| compound | symmetry | case | theory | remark | result | measured |
|---|---|---|---|---|---|---|
| Cu1 In1 Sn1 | I4mm | - | r²SCAN | - | volume 20.8 Å³ per atom | - |
| RuCuNi | P3m1 | - | PBE | - | density of states within about 0.2 eV of the Fermi level 1.214 states/eV per atom; mean Fermi velocity 2.938 10⁵ m/s; Drude plasma energy (mean over directions) 5.876 eV; Drude plasma energy (in the basal plane) 6.269 eV; Drude plasma energy (along c) 4.996 eV; resistivity times mean free path, ρλ (mean over directions) 6.290 10⁻¹⁶ Ω m² | - |
| Ba1 Co1 F7 Sc1 | C2/c | - | PBE+U | - | volume 14.6 Å³ per atom | - |
| Br3 Cu1 Na2 | P-3m1 | on the lattice of Ag2CuBr3 | r²SCAN+D3(BJ) | - | calculated band gap 2.29 eV | - |
| Al2 As2 Ga1 P1 | Imm2 | - | MS2 | - | calculated smallest direct gap 2.120 eV | - |
| C1 W1 Zr1 | P3m1 | - | PET-OMat-S (machine-learned potential) | - | shear modulus (Hill average) 88.78 GPa; Young's modulus (Hill average) 232.7 GPa; elastic constant C11 372.4 GPa; elastic constant C12 112.7 GPa; elastic constant C13 125.9 GPa; elastic constant C33 368.3 GPa | - |
| PtCuAl3 | P-3m1 | - | SevenNet-l3i5 (machine-learned potential) | - | shear modulus (Hill average) 32.46 GPa; Young's modulus (Hill average) 89.62 GPa; elastic constant C11 163.2 GPa; elastic constant C12 102.0 GPa; elastic constant C13 91.95 GPa; elastic constant C33 236.0 GPa | - |
| AsNbS4 | Cm | - | PBEsol | - | density of states within about 0.2 eV of the Fermi level 0.131 states/eV per atom | - |
| Zr3Ag4Ge2 | P-62m | - | PET-OMat-S (machine-learned potential) | - | shear modulus (Hill average) 45.77 GPa; Young's modulus (Hill average) 121.1 GPa; elastic constant C11 168.7 GPa; elastic constant C12 64.93 GPa; elastic constant C13 103.2 GPa; elastic constant C33 145.2 GPa | - |
| Ag1 I2 Rb1 | P-3m1 | - | PBE+D3(BJ) | - | lowest optical phonon at the zone centre (negative if imaginary) 47.07 cm⁻¹ | - |
| O6 Pb2 Ru1 Ti1 | P4/mmm | - | LDA | without LO-TO splitting | highest zone-center phonon 750 cm⁻¹ | - |
| Ge6 Si5 Sn1 | C2 | - | PET-MAD-S 1.6 (machine-learned potential) | - | lowest optical phonon at the zone centre (negative if imaginary) 78.53 cm⁻¹ | - |
| cubic Co3O4 | - | - | PBE | - | lattice constant a 8.094 Å; density 6.032 g/cm³; mean distance to the nearest neighbour 1.927 Å | a = 8.09 Å (H1_1 (spinel type), diffraction), density = 6.11 g/cm³ (cubic, 298 K) |
| Al2PAs | P3m1 | -4.5% biaxial strain in the (11-20) plane | PBEsol | - | strain normal to the (11-20) plane 3.992 % | - |
| Ba2 F8 Pb1 Sn1 | P4mm | - | PBE+D3 | doubtful: it includes the strain energy of another functional's geometry | formation energy -3.12 eV per atom | - |
| B2 NaCl | - | - | PBE | - | volume 21.4 Å³ per atom | NaCl (Fm-3m): volume = 22.43 Å³/atom (diffraction) |